Bi(011̄2)/1L MoSi₂N₄ contact
functional: r2SCAN+rVV10
interface distance d: 3.513 Å

Ba3Sr4O7 (space group Immm), Cl on O's site, site 4j at 0.5 0 0.36, in the growth that favours it most
functional: r2SCAN with HSE06 band edges
remark: further charges may be stable
defect formation energy at the valence band maximum (q = +1): -2.08 eV
defect formation energy at the valence band maximum (q = 0): 1.77 eV

OsGaSrO₅ (space group No. 15)
functional: r2SCAN meta-GGA
principal component of the electric field gradient at the osmium site: -12.0 ×10²¹ V/m²
ηQ(Os): 0.39
size of the Os NMR quadrupolar coupling CQ: 249 MHz
max. NQR freq. (Os): 128 MHz

Rb3Fe2H9 (space group P63/mmc)
functional: r2SCAN shifted to the HSE06 gap
refractive index at 589 nm (E ⊥ c): 1.66
c-axis refractive index at 589 nm: 2.17

RuAlSr₂O₆ (space group No. 225)
functional: r2SCAN+SOC
Ru orbital moment for magnetization along the c axis: -0.019 μ_B
m_orb(Ru) for M ∥ a: -0.017 μ_B

BiCa₃P (space group No. 62)
functional: r2SCAN+SOC
remark: The undoped crystal's own electrons and holes change the coefficient by 10 μV/K or more up to 10¹⁸ per cm³ at 900 K, and the second set's often at heavier doping and lower temperature too. Those values hang on the gap, and on giving electrons and holes the same relaxation time. r2SCAN usually makes a gap too narrow
b-axis Seebeck coefficient αb (undoped, T = 900 K): 188 μV K⁻¹

RhMnSbO₆ (space group No. 15)
functional: r2SCAN+U
principal component of the electric field gradient at the antimony site: 5.72 ×10²¹ V/m²
ηQ(Sb): 0.41
size of the Sb NMR quadrupolar coupling CQ: 75.2 MHz
max. NQR freq. (Sb): 21.9 MHz

IrZn₂MgO₆ (space group No. 146)
functional: r2SCAN meta-GGA
magnitude of the Ir spin magnetic moment with spin-orbit coupling: 0.98 μ_B

Co₇Fe (space group No. 65)
functional: r2SCAN+SOC
anisotropy constant K: 0.15 MJ/m³
anisotropy energy E_ani: 0.010 meV per magnetic atom
magnetocrystalline anisotropy field μ₀H_A: 0.18 T
magnetic hardness parameter: 0.21
theoretical maximum energy product: 273 kJ/m³

lanthanum vanadite (space group No. 14)
functional: r2SCAN+U
principal component of the electric field gradient at the lanthanum site: -10.1 ×10²¹ V/m²
ηQ(La): 0.82
size of the La NMR quadrupolar coupling CQ: 50.1 MHz
max. NQR freq. (La): 9.96 MHz

La₅Si₂P₂ (space group No. 64)
functional: r2SCAN meta-GGA
Curie point temperature: 9.7 K
mean-field ordering temperature: 16 K
paramagnetic Curie temperature θp: 16 K
bandwidth of the spin-wave dispersion: 25 meV

La5IrS4 (space group I4/mmm), 193Ir Mössbauer spectrum
functional: r2SCAN+rVV10
Mössbauer quadrupole splitting of iridium: 3.92 mm/s
principal component of the electric field gradient at the iridium site: 25.4 ×10²¹ V/m²
ηQ(Ir): 0.00

Zn₄Mg₄Ba₃ (space group No. 217)
functional: r2SCAN meta-GGA
size of the Mg NMR quadrupolar coupling CQ: 2.17 MHz
max. NQR freq. (Mg): 0.652 MHz
principal component of the electric field gradient at the zinc site: -3.39 ×10²¹ V/m²
size of the Zn NMR quadrupolar coupling CQ: 9.99 MHz
max. NQR freq. (Zn): 3.00 MHz

LaV₂O₉I (space group No. 57), vanadium-on-lanthanum antisite
functional: r2SCAN with HSE06 band edges
donor level (+1/0) above Ev: 2.27 eV
donor level (+1/0) below Ec: 1.68 eV
acceptor level (0/-1) above Ev: 3.11 eV
acceptor level (0/-1) below Ec: 0.84 eV

SrRbCl₃ (space group No. 62), p-type carriers
functional: HSE06+SOC
remark: The holes are so heavy that they may hop rather than move in bands, which the calculation assumes
largest ratio of power factor to scattering time at 300 K: 4.6 ×10¹⁰ W/(m K² s)
largest ratio of power factor to scattering time at 600 K: 6.8 ×10¹⁰ W/(m K² s)
largest ratio of power factor to scattering time at 900 K: 7.9 ×10¹⁰ W/(m K² s)

K2Os(OH)6 (space group P-1)
functional: r2SCAN meta-GGA
magnetic moment: 0.00 μB/atom

zircon-type TaBO₄(110)/monoclinic ZnSiO₃(100)
functional: r2SCAN+rVV10
separation work: 0.56 J m-2
interfacial dipole shift: 1.06 eV

Al₂InSr₅ (space group No. 140)
functional: r2SCAN meta-GGA
principal component of the electric field gradient at the indium site: 0.53 ×10²¹ V/m²
ηQ(In): 0.00
size of the In NMR quadrupolar coupling CQ: 9.91 MHz
max. NQR freq. (In): 1.65 MHz

Co₄CaP₂ (space group No. 136)
functional: r2SCAN+SOC
anisotropy constant K: 1.81 MJ/m³
anisotropy energy E_ani: 0.25 meV per magnetic atom

mullite-type Bi₂Al₄O₉(001) on orthorhombic ZnSb(100)
functional: r2SCAN+rVV10 with HSE06 band edges
ΔEv (film relative to the substrate): -2.74 eV
ΔEc (film relative to the substrate): 0.50 eV

wurtzite-stannite copper cadmium germanium sulfide (space group No. 31), r2SCAN-optimized structure
functional: G0W0 and the Wannier-Mott model, for the lowest exciton, which may be dark or indirect
remark: with the binding by the Wannier–Mott model
calculated optical bandgap: 1.61 eV
measured: band gap 2.05 eV (orthorhombic wurtzite-like, quoted from earlier experiment)

VInSe₃ (space group No. 11)
functional: r2SCAN shifted to the HSE06 gap
refractive index for 589 nm light polarised parallel to the b-axis: 3.48
refractive index at 589 nm nearly normal to the bc plane: 3.51
refractive index at 9° from [001] at a wavelength of 589 nm: 4.38

Cu3Au (space group P63/mmc), 197Au Mössbauer spectrum
functional: r2SCAN meta-GGA
Mössbauer quadrupole splitting of gold: 0.40 mm/s
principal component of the electric field gradient at the gold site: 3.79 ×10²¹ V/m²
ηQ(Au): 0.00

CoAl(110)–LiGaO₂(100) interface
functional: r2SCAN+rVV10
remark: this method failed its lab check
ideal work of separation (W_sep): 1.18 J m-2
work of adhesion (capped at twice the metal surface energy): 1.18 J m-2
contact angle (CA): 124 degrees